1. CsAsS2 (Cm): DFT (PBEsol) ΔH_f -0.6 eV atom⁻¹
2. Mn2PtB2 (Cmmm): DFT (PBEsol) (remark: doubtful: it relaxed to a cell whose proportions differ from the given one's by over 8%) ΔH_f -0.4 eV atom⁻¹
3. ZrAu2In (Pmmm): hybrid DFT (HSE06) average volume per atom 20 Å³ per atom [experiment: ZrAu2In (Fm-3m): volume = 19.05 Å³/atom (diffraction)]
4. CuAlCOCl4 (P-1), +1% uniaxial strain along [100]: mBEEF (remark: doubtful: the cell may not be fully relaxed) calculated minimum direct energy gap 4.170 eV
5. VPd (P4/nmm): SCAN (remark: doubtful) avg. Fermi velocity v_F 2.395 10⁵ m/s
6. MgHg2ZnS4 (R3m): DFT (PBEsol) compression modulus 62 GPa
7. CoNi3Ag2 (P2/m): EAM (force field) (remark: without LO-TO splitting) highest phonon wavenumber at q = 0 (without LO–TO splitting) 270 1/cm
8. Ge2Si (I41/amd), (110)-plane biaxial strain: +2%, cell clamped out of plane: GFN1-xTB (tight binding) calculated minimum direct energy gap 0.236 eV
9. AlInO2 (I4mm), uniaxial strain ε = +1% along [110]: DFT (r2SCAN) (remark: without LO-TO splitting) highest phonon wavenumber at q = 0 (without LO–TO splitting) 630 1/cm
10. monoclinic GaTe (C2/m): GLLB-SC calculated minimum direct energy gap 1.643 eV [experiment: band gap = 1.8 eV (layered, 0 K)]
11. Na2LaBiTe4 (P2/m): PET-MAD-S 1.6 (machine-learned potential) shear modulus (VRH average) 17.30 GPa, Hill-averaged Young's modulus 43.91 GPa, ν (Hill average) 0.269, longitudinal sound speed in the polycrystalline material 3.136 km s⁻¹, shear sound speed (polycrystalline) 1.763 km s⁻¹, θ_D from elastic constants 180.8 K
12. Zn2SSe (P3m1), +0.5% biaxial strain in the (0001) plane: DFT (r2SCAN) κ_l,avg (300 K) 16.00 W/(m K), lattice thermal conductivity κ_⊥ (normal to c) at room temperature 16.14 W/(m K), lattice thermal conductivity in the c direction at room temperature 15.73 W/(m K), direction-averaged lattice contribution to the thermal conductivity at room temperature with every element isotopically pure 16.86 W/(m K)
13. BaPdCdGa (R3m): r2SCAN+SOC average volume per atom 26 Å³ per atom
14. BaSrMgSb2 (Cmc21): MACE-MPA-0 (machine-learned potential) (remark: without LO-TO splitting) highest phonon wavenumber at q = 0 (without LO–TO splitting) 217 1/cm
15. CaPdBi (F-43m): DFT (LDA) softest optical mode frequency at q = 0 (negative if unstable) 108.3 1/cm
16. RbKTl2Cl4 (P2/m): DFT (PBEsol) m_e* 0.47 m_0